PBE run on hexagonal TaMoN2 (P6_3/mmc), -0.75% biaxial strain in the (10-10) plane finished: cell volume per atom = 10.4 Å³ per atom
LDA run on rock salt CsF (Fm-3m) (remark: doubtful; without LO-TO splitting) finished: ω_max(Γ) = 148 cm^-1 [experimental value: CsF (Fm-3m): highest zone-centre phonon = 127 cm⁻¹ (film, far-infrared transmission)]
PET-MAD-S 1.6 (machine-learned potential) run on triclinic Nb2AsP (P1) finished: G_VRH = 93.51 GPa, Hill Young's modulus EH = 235.3 GPa, highest Γ-point phonon frequency of the simulation cell = 384.7 cm^-1, energy relative to the Cc ordering = 2.654 meV/atom, Poisson's ratio (Voigt–Reuss–Hill average) = 0.258, longitudinal sound speed in the polycrystalline material = 6.301 km s⁻¹
PW91 run on tetragonal WO3 (P4/nmm), +1.5% uniaxial strain along [001] (remark: without LO-TO splitting) finished: ω_max(Γ) = 1028 cm^-1
PBE run on orthorhombic Sn3SiO8 (Immm) finished: unit-cell parameter a = 6.196 Å, unit cell dimension b = 6.627 Å, unit cell dimension c = 6.640 Å, ρ = 6.239 g/cm³, mean nearest-neighbor separation = 1.924 Å
PET-OMat-S (machine-learned potential) run on cubic WNb (Pm-3m), at 4 GPa finished: cell volume per atom = 16.8 Å³ per atom
PET-OMAD-S (machine-learned potential) run on monoclinic MgNa2SnSe4 (C2/m) finished: formation enthalpy = -0.91 eV/atom
r2SCAN+rVV10 run on cubic Eu3GaO (Pm-3m), +3% uniaxial strain along [111] (remark: doubtful) finished: density of states N(E) averaged over approximately EF ± 0.2 eV = 1.608 states/eV per atom, spin polarization near the Fermi level = 47.98 %
GFN1-xTB (tight binding) run on NbWS2Se2 (P-6m2) finished: cell volume per atom = 17.4 Å³ per atom
PBEsol run on trigonal InAlN2 (P3m1) finished: bulk modulus K = 162 GPa
rVV10 run on monoclinic Ge4SSe2Te (Pm), +2.25% biaxial strain in the (001) plane finished: lowest optical-branch frequency at the BZ center (negative for an imaginary mode) = 23.77 cm^-1
PET-OMAD-S (machine-learned potential) run on tetragonal In3AsSb2 (I-4m2) finished: cell volume per atom = 32.4 Å³ per atom